| compound | space group | case | method | remark | result | measured |
|---|---|---|---|---|---|---|
| Co2PdFe | P2_1/m | - | DFT-PBEsol | - | lattice constant a 5.160 Å; lattice constant b 2.594 Å; lattice constant c 7.487 Å; density 9.860 g/cm³; mean distance to the nearest neighbour 2.457 Å; β of the conventional cell 109.6 ° | - |
| cobalt distannide (CoSn2) | I4/mcm | (001) plane strained biaxially by +3% | DFT (r2SCAN) | without LO-TO splitting | top optical phonon 216 cm⁻¹ | - |
| MoGeSi | I4mm | - | MACE-MPA-0 (machine-learned potential) | - | shear modulus (Hill average) 143.7 GPa; Young's modulus (Hill average) 344.1 GPa; elastic constant C11 381.8 GPa; elastic constant C12 116.4 GPa; elastic constant C13 84.60 GPa; elastic constant C33 372.0 GPa | - |
| MnFePd3Pt3 | P2/m | - | DFT (LDA) | - | calculated band gap 0.00 eV | - |
| Au2NiSn | Fm-3m | - | DFT-PBEsol | - | energy of formation 0.03 eV per atom | - |
| Ba3SrNb2O9 | P6_3/mmc | +1.5% uniaxial strain parallel to [1-100] | PET-OMat-S (machine-learned potential) | - | volume 17.4 Å³ per atom | unstrained Ba3SrNb2O9 (P63/mmc): volume 16.33 Å³/atom (diffraction) |
| ordered In0.5Ga0.5N | P3m1 | - | MACE-MPA-0 (machine-learned potential) | - | elastic constant C44 51.86 GPa; Poisson's ratio (Hill average) 0.275; Vickers hardness (empirical estimate) 9.369 GPa; longitudinal speed of sound in a polycrystal 5.595 km/s; transverse speed of sound in a polycrystal 3.118 km/s; elastic Debye temperature 430.7 K | - |
| cubic dititanium carbide | - | (001) plane strained biaxially by -1% | DFT (LDA) | - | density of states within about 0.4 eV of the Fermi level 0.548 states/eV per atom | - |
| IrCuAl6 | P-6m2 | - | RPBE | - | energy of formation -0.29 eV per atom | - |
| CsInNb2O7 | P4/mmm | - | DFT-PBE | doubtful: it includes the strain energy of another functional's geometry | energy of formation -2.08 eV per atom | - |
| PtNiGeSi | Pmn2_1 | +0.8% uniaxial strain parallel to [001] | CHGNet 0.3.0 (machine-learned potential) | - | energy relative to the unstrained cell 0.174 meV/atom; uniaxial stress, positive in tension 0.412 GPa | - |
| Cs2HgSe | Fm-3m | - | vdW-DF-C09 | - | lowest optical phonon at the zone centre (negative if imaginary) 53.87 cm⁻¹ | - |
| ZrTiPd2Si4 | Pm | (100) plane strained biaxially by -2% | DFT (r2SCAN) | - | calculated band gap 0.00 eV | - |
| Pd5NiGe3 | Amm2 | (001) plane strained biaxially by -2.4% | DFT-PBEsol | - | density of states within about 0.2 eV of the Fermi level 0.231 states/eV per atom; energy relative to the unstrained cell 9.563 meV/atom; mean in-plane stress, positive in tension -4.548 GPa | - |
| ordered AlP0.5As0.5 | P-4m2 | - | DFT (r2SCAN) | - | calculated band gap 1.58 eV | - |
| tin monoxide (SnO) | - | freestanding sheet, uniaxial strain εyy = +4%, y in-plane and ⊥ shortest lattice vector | DFT-PBEsol | - | hole mass (harmonic mean over directions) 0.964 m_e; energy relative to the unstrained cell 0.283 meV/atom; uniaxial stress, positive in tension 0.193 N/m | - |
| MnNbGa2 | Pmn2_1 | - | PET-OMat-S (machine-learned potential) | not the ground state | lowest optical phonon at the zone centre (negative if imaginary) 73.50 cm⁻¹ | - |
| Mg2SnSiO6 | R3 | - | DFT-PBE | without LO-TO splitting | top optical phonon 675 cm⁻¹ | - |
| Zn4Te2SSe | Amm2 | - | DFT-PBEsol | - | hole mass (harmonic mean over directions) 0.204 m_e | - |
| ordered In0.5Al0.5N | Cm | Cm ordering, 54% unlike pairs | PET-OMat-S (machine-learned potential) | - | volume 13.2 Å³ per atom | - |
| tantalum dioxide (TaO2) | Pa-3 | - | DFT (LDA) | - | volume 10.4 Å³ per atom | TaO2 (I41/a): volume 11.31 Å³/atom (diffraction) |
| Zr3InN4 | Pm-3m | - | DFT-PBE | - | density of states within about 0.2 eV of the Fermi level 0.300 states/eV per atom | - |
| In5BN6 | Cm | - | GFN1-xTB (tight binding) | without LO-TO splitting | top optical phonon 925 cm⁻¹ | - |
| V5Fe5Si6 | Amm2 | - | DFT-PBE | - | lattice constant a 4.718 Å; lattice constant b 11.75 Å; lattice constant c 6.942 Å | - |
| SnGe3SSe3 | Pmm2 | - | PET-OMat-S (machine-learned potential) | without LO-TO splitting | top optical phonon 218 cm⁻¹ | - |
| ordered W0.5Mo0.5N | P-3m1 | - | PET-OMAD-S (machine-learned potential) | doubtful: the cells may differ in a second way, such as a distortion that only some of them made, so their differences needn't come from the stated change | energy relative to the Cm order 11.33 meV/atom | - |
| Na2InAl | F-43m | - | SevenNet-l3i5 (machine-learned potential) | - | lowest optical phonon at the zone centre (negative if imaginary) 118.8 cm⁻¹ | - |
| Be2Pd3 | Fmmm | - | DFT (r2SCAN) | - | volume 11.9 Å³ per atom | - |
| Cs2SnClI5 | I4mm | at a pressure of 4 GPa | DFT-PBE | without LO-TO splitting | top optical phonon 254 cm⁻¹ | - |
| ordered Hf0.5Zr0.5O2 | Pc | (001) in-plane biaxial strain of -2.4%, no out-of-plane cell relaxation | HSE06@PBE | - | calculated smallest direct gap 6.253 eV | - |
| FePt2Ni | Cmmm | - | DFT-PBEsol | - | net moment 0.00 μB per atom | - |
| Sn2GeSiO8 | Cmm2 | - | DFT-PBEsol | - | lowest optical phonon at the zone centre (negative if imaginary) 131.7 cm⁻¹; mean electronic relative permittivity 4.334; long-wavelength refractive index (mean over directions) 2.082 | - |